When a neutral Zn vacancy in Sc4AgCu2Zn (space group R-3m) (32-atom cell, from the pure elements) is calculated with r2SCAN+SOC, the formation energy E_f is 1.50 eV.
When Ba2TiS3Se (space group Immm) is calculated with HSE06 hybrid DFT, the calculated lowest direct band-gap energy E_dir is 0.661 eV.
We ran r2SCAN meta-GGA on Ge substituting for As in BaTa2As2O11 (space group R-3m) (12.5% Ge) (remark: doubtful: the cell's symmetry or starting geometry may have kept it from a lower structure) and found that its mean distance between the dopant and its 4 nearest neighbours is 1.742 Å.
When a neutral Ca vacancy in CaIn5O8 (space group F-43m) (56-atom cell) is calculated with AM05, the electronic density of states near the Fermi level (within about 0.4 eV) is 0.042 states/eV per atom.
We ran HSE06 hybrid DFT on Pt3Au2 (space group P-3m1) and found that its electronic density of states near the Fermi level (within about 0.4 eV) is 0.651 states/eV per atom.
When SrMg2Ag4 (space group I4/mmm) is calculated with mTASK (remark: doubtful), the electronic density of states near the Fermi level (within about 0.2 eV) is 0.283 states/eV per atom.
We ran HSE06 hybrid DFT on the (001) Ti2TaNb8 surface (space group C2/m) (12.3 Å film) and found that its calculated bandgap is 0.00 eV.
We ran r2SCAN+rVV10 on Al_{In} (site 1 of 3) in ScIn3GaN5 (space group Imm2) (1 in 15) and found that its calculated largest eigenvalue gap in the neighborhood of the Fermi level is 0.801 eV and its calculated E_gap (HOMO-LUMO) is 0.801 eV.
We ran HSE06 hybrid DFT on Mo_{V} in V2PtSi2 (space group P4/mbm) (1 in 12) (remark: doubtful: it includes the strain energy of another functional's geometry) and found that its substitution energy is 0.63 eV.
We ran HSE06 hybrid DFT on the (101) Sc5Si3 surface (space group I4/mcm) (4.8 Å film) and found that its electronic density of states near the Fermi level (within about 0.2 eV) is 0.746 states/eV per atom.
We ran DFT (PBEsol) on Si_{Ga} (site 1 of 3) in La2Pd3InGa4 (space group C222) (1 in 12) and found that its electronic density of states near the Fermi level (within about 0.4 eV) is 0.559 states/eV per atom.
We ran rev-vdW-DF2 on the (100) surface of Na3Tl2Br5 (space group C2/m) (12.6 Å film) and found that its CBM depth below vacuum is 3.11 eV.
When Y3CuO6 (space group P-1) is calculated with HSE06 hybrid DFT, the heat of formation is -2.90 eV per atom.
When the (11-20) surface of SrTiO3 (space group R-3) (10.7 Å film) is calculated with MACE-MPA-0 (machine-learned potential), the surface energy γ is 0.54 J/m².
When MgPd4Zn2Ga (space group P4/mmm) is calculated with HSE06 hybrid DFT, the electronic density of states near the Fermi level (within about 0.4 eV) is 0.249 states/eV per atom.
We ran r2SCAN meta-GGA on the (11-20) surface of Cr2HfVN4 (space group R3m) (6.0 Å film) (remark: doubtful) and found that its mean nearest-neighbour distance is 1.970 Å, its z_max − z_min of the slab's atomic positions is 4.682 Å and its closest atom–atom distance is 1.822 Å.
In experiments on undoped CuCNS (beta, hexagonal (rhombohedral), R3m), the band gap is 3.6 eV (powder, UV-visible absorption). When Sn substituting for Cu in 3R β-CuCNS (space group R3m) (1 in 8) is calculated with PBEsol0, the calculated largest eigenvalue gap in the neighborhood of the Fermi level is 2.186 eV, the calculated E_gap (HOMO-LUMO) is 0.000 eV and the total magnetization of the cell is 1 Bohr magnetons.
We ran HSE12s on neutral Mg_{La} in MgLa2Zn3Al4 (space group P-4m2) (30-atom cell) and found that its electronic density of states near the Fermi level (within about 0.4 eV) is 0.302 states/eV per atom.
We ran DFT-LDA on a (001) film of Au2Cu3 (about 15 Å thick, with Pd for the outermost Au) and found that its electronic density of states near the Fermi level (within about 0.2 eV) is 0.353 states/eV per atom.
When neutral V_{Ti} in Ti2ZnSb3 (space group P-4m2) (24-atom cell, from the pure elements) is calculated with SOGGA (remark: doubtful: it includes the strain energy of another functional's geometry), the formation energy E_f is 2.44 eV.
We ran HISS on Bi substituting for As in YZrAs (space group P4/nmm) (1 in 8) and found that its electronic density of states near the Fermi level (within about 0.4 eV) is 0.579 states/eV per atom.
We ran DFT (PBEsol) on a thin film exposing the (11-20) face of Cs4KH5 (about 9 Å thick (on the ordered crystal's own axes), with Li for the outermost Cs) and found that its calculated bandgap is 3.00 eV.
We ran LC-ωPBE on neutral Cu_{i} in SrCuCrS3 (space group P2_1/m) (24-atom cell) and found that its calculated E_gap (HOMO-LUMO) is 3.685 eV, its total magnetization of the cell is 13 Bohr magnetons and its largest single-site spin moment (m_max) is 3.317 Bohr magnetons.
We ran HSE06 hybrid DFT on Pb substituting for In in ScInMnSe3 (space group Cmcm) (1 in 6) (remark: not the ground state) and found that its electronic density of states near the Fermi level (within about 0.4 eV) is 0.124 states/eV per atom, its near-E_F spin polarization is -96.62 %, its total magnetization of the cell is 29 Bohr magnetons and its largest single-site spin moment (m_max) is 4.302 Bohr magnetons.